monoclinic Au2 Cu1 Ga4 (C2/m), at 1 GPa / WC / density of electronic states g(E) within roughly 0.2 eV on either side of the Fermi level: 0.322 states/eV per atom
orthorhombic Al4 Au1 Ni1 Sr2 (Amm2), -3% biaxial strain in the (001) plane / MGGAC / density of electronic states g(E) within roughly 0.2 eV on either side of the Fermi level: 0.435 states/eV per atom
Ag8Ni (I4/mmm) / rMS-RPBEl / density of electronic states g(E) within roughly 0.2 eV on either side of the Fermi level: 0.328 states/eV per atom
CaNiN (P4/mmm), +1.6% uniaxial strain along [001] / revTPSS / density of electronic states g(E) within roughly 0.2 eV on either side of the Fermi level: 0.531 states/eV per atom / mean carrier speed at the Fermi energy: 4.320 10⁵ m/s
tetragonal Ga1 Ir3 La2 Si4 (P-4m2), at 1.5 GPa / GGA-PBEsol / density of electronic states g(E) within roughly 0.2 eV on either side of the Fermi level: 0.640 states/eV per atom
PtSn4-type IrSn4, -1% uniaxial strain along [001] / vdW-DF2 (remark: doubtful) / density of electronic states g(E) within roughly 0.2 eV on either side of the Fermi level: 0.382 states/eV per atom
Pt5Li4 (I4/mmm) / GGA-PBEsol / density of electronic states g(E) within roughly 0.2 eV on either side of the Fermi level: 0.605 states/eV per atom
tetragonal Si1 Ta7 (I4/mmm) / SOGGA11 / density of electronic states g(E) within roughly 0.2 eV on either side of the Fermi level: 1.031 states/eV per atom
trigonal Ga2 In1 Pt2 Sc1 (P-3m1) / r²SCAN / density of electronic states g(E) within roughly 0.2 eV on either side of the Fermi level: 0.410 states/eV per atom
α-CTa2, at 5 GPa / rev-vdW-DF2 / density of electronic states g(E) within roughly 0.2 eV on either side of the Fermi level: 0.234 states/eV per atom / mean carrier speed at the Fermi energy: 4.639 10⁵ m/s
tetragonal Fe1 In5 Rh4 (P4/mmm), on the lattice of FeCo4In5 / TM / density of electronic states g(E) within roughly 0.2 eV on either side of the Fermi level: 0.409 states/eV per atom / max. atomic spin moment m_s: 1.849 μ_B
monoclinic Al1 Ga1 In1 Ir2 Pd1 Ta3 (Pm) / LDA / density of electronic states g(E) within roughly 0.2 eV on either side of the Fermi level: 0.462 states/eV per atom
monoclinic Ca3 Ga4 Si2 (C2/m), -1% uniaxial strain along [100] / GAM / density of electronic states g(E) within roughly 0.2 eV on either side of the Fermi level: 0.326 states/eV per atom
YbNiIn2 (Cmcm) / LDA / density of electronic states g(E) within roughly 0.2 eV on either side of the Fermi level: 0.448 states/eV per atom
tetragonal Cu2 Si2 U1 (P4/nmm) / PBEsol+SOC / density of electronic states g(E) within roughly 0.2 eV on either side of the Fermi level: 1.456 states/eV per atom / max. atomic spin moment m_s: 1.629 μ_B / magnitude of the largest atomic orbital magnetic moment: 2.327 μ_B [measured: Cu2 Si2 U1 (I4/mmm): ordered moment 2 μB (for U, neutron powder diffraction)]
tetragonal Au2 Bi1 Sr2 (P4/mbm) / HSE06 / density of electronic states g(E) within roughly 0.2 eV on either side of the Fermi level: 0.454 states/eV per atom / energy relative to the Cmmm phase: 74.31 meV/atom
tetragonal Cd2 Se3 Sn2 Te1 (P4mm), on the lattice of Pb2Sn2Se3Te / TASK / density of electronic states g(E) within roughly 0.2 eV on either side of the Fermi level: 0.044 states/eV per atom
TaRuFe2 (P4/mmm) / PBEsol+SOC / density of electronic states g(E) within roughly 0.2 eV on either side of the Fermi level: 1.110 states/eV per atom / max. atomic spin moment m_s: 1.255 μ_B / magnitude of the largest atomic orbital magnetic moment: 0.050 μ_B
Bi2Te3-type In2Te3, at 1 GPa / r²SCAN / density of electronic states g(E) within roughly 0.2 eV on either side of the Fermi level: 0.217 states/eV per atom
monoclinic Al1 Mg2 (P21/m) / r²SCAN / density of electronic states g(E) within roughly 0.2 eV on either side of the Fermi level: 0.417 states/eV per atom / energy relative to the C2/c phase: 9.44 meV/atom
AgInSe2 (R-3m), +1.2% shear strain between [0001] and [11-20] / GGA-PBEsol / density of electronic states g(E) within roughly 0.2 eV on either side of the Fermi level: 0.367 states/eV per atom / mean carrier speed at the Fermi energy: 4.651 10⁵ m/s / E_strain: 0.128 meV/atom / shear stress component: 0.189 GPa
rhombohedral Al3 Pt1 Ta2 (R-3m) / r²SCAN / density of electronic states g(E) within roughly 0.2 eV on either side of the Fermi level: 0.380 states/eV per atom
hexagonal Cd3 Ru2 Y1 (P6/mmm), at 15 GPa / r2SCAN+D3(BJ) / density of electronic states g(E) within roughly 0.2 eV on either side of the Fermi level: 0.817 states/eV per atom
tetragonal Fe1 Rh1 Ti4 (P4/mmm), -1% uniaxial strain along [110] / r²SCAN / density of electronic states g(E) within roughly 0.2 eV on either side of the Fermi level: 0.749 states/eV per atom / E_strain: 1.026 meV/atom / uniaxial stress σ (positive in tension): -1.844 GPa
hexagonal N1 Zr1 (P-62m), on the lattice of ZrO / HSE06 / density of electronic states g(E) within roughly 0.2 eV on either side of the Fermi level: 0.227 states/eV per atom
tetragonal Cr1 Pd6 Pt1 (P4/mmm) / MS-B86bl / density of electronic states g(E) within roughly 0.2 eV on either side of the Fermi level: 1.304 states/eV per atom / DOS spin polarization near E_F: 36.75 % / max. atomic spin moment m_s: 3.103 μ_B
tetragonal Cs2 Ga1 I6 In1 (P4/mmm) / vdW-DF-cx / density of electronic states g(E) within roughly 0.2 eV on either side of the Fermi level: 0.233 states/eV per atom
tetragonal Ag1 Co5 Cu1 (I4mm) / HSE06 / density of electronic states g(E) within roughly 0.2 eV on either side of the Fermi level: 0.293 states/eV per atom / DOS spin polarization near E_F: -37.37 % / max. atomic spin moment m_s: 2.245 μ_B
PdAuAgIn (F-43m) / r²SCAN / density of electronic states g(E) within roughly 0.2 eV on either side of the Fermi level: 0.311 states/eV per atom / mean carrier speed at the Fermi energy: 12.06 10⁵ m/s
hexagonal Al2 Ni4 Sc1 Zr1 (P-6m2) / HSE06 / density of electronic states g(E) within roughly 0.2 eV on either side of the Fermi level: 0.591 states/eV per atom / Voigt–Reuss–Hill shear modulus: 46.23 GPa / Young's modulus (Voigt–Reuss–Hill average): 125.0 GPa / elastic constant C11: 216.1 GPa / elastic constant C12: 116.1 GPa / elastic constant C13: 102.4 GPa
Au4Mg3 (Immm), on the lattice of Au4Ag3 / r²SCAN / density of electronic states g(E) within roughly 0.2 eV on either side of the Fermi level: 0.261 states/eV per atom
BiTiO3 (P63/mmc) / LDA / density of electronic states g(E) within roughly 0.2 eV on either side of the Fermi level: 0.591 states/eV per atom